Simulation summary

wurtzite MgTe, neutral V_Mg defect, 36-atom cell by DFT (PBE) => computed widest gap near the Fermi level 2.142 eV, computed gap between filled and empty levels 0.000 eV; vs measured: undoped MgTe (β, wurtzite, P63mc): band gap 3.49 eV (direct)
ordered W0.5Mo0.5SSe in Pm by rVV10 => computed widest gap near the Fermi level 0.754 eV, computed gap between filled and empty levels 0.754 eV; vs measured: W0.5Mo0.5SSe (alloy, P63/mmc): optical gap 1.74 eV (nanostructure, UV-Vis absorbance)
W2Mo2S5Se3 in Cm by DFT (PBEsol) => computed widest gap near the Fermi level 0.772 eV, computed gap between filled and empty levels 0.772 eV
K4PtGeF12 in P-3m1 by PBE0@PBE => computed widest gap near the Fermi level 5.673 eV, computed gap between filled and empty levels 5.673 eV
ordered W0.5Mo0.5Se2 in P-6m2, neutral Li_i defect, 24-atom cell by rVV10 => computed widest gap near the Fermi level 0.758 eV, computed gap between filled and empty levels 0.000 eV; vs measured: W0.5Mo0.5Se2 (monolayer, P63/mmc): optical gap 1.63 eV (monolayer, 12 K, photoluminescence)
ordered LiTa0.5Nb0.5O3 in R3 by HSE06@PBE => computed widest gap near the Fermi level 5.464 eV, computed gap between filled and empty levels 5.464 eV
Pb3ZrTi2O9 in Pm, neutral Zr-on-Ti antisite (5-fold site), 30-atom cell by LAK => computed widest gap near the Fermi level 2.860 eV, computed gap between filled and empty levels 2.860 eV
ordered AlSe0.75S0.25 in P3m1 by PBE0 => computed widest gap near the Fermi level 2.634 eV, computed gap between filled and empty levels 2.634 eV
ordered In0.75Ga0.25Se0.75S0.25 in P3m1 by PBE+D3 => computed widest gap near the Fermi level 0.519 eV, computed gap between filled and empty levels 0.519 eV
4H-CdI2 in P63mc, Te substituting for I (site 1 of 2), 1 in 16 by HSE06 hybrid DFT => computed widest gap near the Fermi level 2.132 eV, computed gap between filled and empty levels 0.000 eV, largest spin moment on one atom 0.378 μB; vs measured: CdI2 (P63mc): band gap 3.2 eV (an indirect gap, at an unstated temperature, by optical absorption, on a single crystal)
ordered Ge1.5Si1.5N4 in C2, neutral V_Si defect (site 1 of 2), 28-atom cell by HSE06 hybrid DFT => computed widest gap near the Fermi level 1.734 eV, computed gap between filled and empty levels 1.514 eV, net spin moment of the cell 4 μB, largest spin moment on one atom 0.546 μB
Ga2TeSe in R3m, under -1% of biaxial strain in the (0001) plane (on the ordered crystal's own axes) by rSCAN => computed widest gap near the Fermi level 0.718 eV, computed gap between filled and empty levels 0.718 eV; vs measured: GaTe0.5Se0.5 (alloy, monoclinic, C2/m): band gap 1.8 eV (nanostructure, photoluminescence)